{"compound": "Ag₂VSe₄", "space_group": "P4̄2m, No. 111", "method": "r2SCAN+rVV10", "exfoliation energy [meV/Å²]": 19.3, "exfoliation energy [meV/atom]": 96, "exfoliation energy from a better stacking [meV/Å²]": 22.0, "layer states at Fermi level [per eV per atom]": 0.70, "layer work function [eV]": 5.83}
{"compound": "Ca₂PtRhO₆", "space_group": "C2/m, No. 12", "system": "(010) face, Ca₂PtRhO₆-terminated, with Ca₂PtRhO₆ beneath", "method": "DFT (r2SCAN)", "outer atoms move out from slab middle (Ca) [Å]": 0.03, "outer atoms move out from slab middle (Pt) [Å]": 0.22, "outer atoms move out from slab middle (Rh) [Å]": -0.15}
{"compound": "PbSb2Te4", "space_group": "R-3m", "system": "(10-14) surface, ending in half a plane of Pb over Te, from the bulk band edges", "method": "r2SCAN+rVV10", "electron affinity [eV]": 4.03}
{"compound": "CsCdAsSe₃", "space_group": "P2₁/c, No. 14", "system": "Cd antisite on the Cs site (Cd_Cs)", "method": "r2SCAN+rVV10 with HSE06 band edges", "emission width at 300 K (hole capture at charge 0) [eV]": 0.42}
{"compound": "AgC₂S₂O₆F₆", "space_group": "P1̄, No. 2", "method": "r2SCAN+rVV10", "formation energy [eV per atom]": -1.38}
{"compound": "ordered InSb₀.₁₂₅As₀.₈₇₅", "space_group": "F4̄3m, No. 216", "system": "dilute Co solute", "method": "r2SCAN+rVV10", "remark": "it replaces In", "heat of solution at saturation [eV]": 1.39, "change of volume [Å³ per solute atom]": -20.7, "solute moment [μB]": 2.0}
{"compound": "ordered Hf₀.₅Zr₀.₅O₂", "space_group": "Pc, No. 7", "system": "Y-Al pair (Y_Hf–Al_Hf), an ordered alloy", "method": "hybrid DFT (HSE06)", "remark": "the host may rearrange around Al_Hf–Y_Hf(0)", "transition level above valence band (0/-2) [eV]": 1.50, "transition level below conduction band (0/-2) [eV]": 4.09}
{"compound": "C2/c FeSiO₃ clinopyroxene", "method": "r2SCAN+U", "volume [Å³ per atom]": 11.2, "experiment": "FeSiO3 (Pbca): volume = 10.94 Å³/atom (297 K, diffraction)"}
{"compound": "MgNb₂S₄", "space_group": "Pnnm, No. 58", "system": "(100) face, terminated by 2 S, with MgNb₂ beneath, from the bulk band edges", "method": "hybrid DFT (HSE06)", "electron affinity [eV]": 3.95}
{"compound": "ordered InAs₀.₂₅P₀.₇₅", "space_group": "P4̄3m, No. 215", "system": "Se on the P site (Se_P)", "method": "r2SCAN+rVV10 with HSE06 band edges", "remark": "further charges may be stable", "transition level above valence band (+1/0) [eV]": 1.14, "transition level below conduction band (+1/0) [eV]": 0.01}
{"compound": "Co2C", "space_group": "Pnnm", "system": "(110) surface, ending in Co over Co and 2 C", "method": "DFT (r2SCAN)", "moment within spheres of topmost atoms (Co) [μB]": 1.54}
{"compound": "MgH₂Se₂O₈", "space_group": "P2₁/c, No. 14", "system": "(001) face, terminated by half a plane of Mg, with O beneath", "method": "DFT (r2SCAN)", "surface energy [J/m²]": 0.43}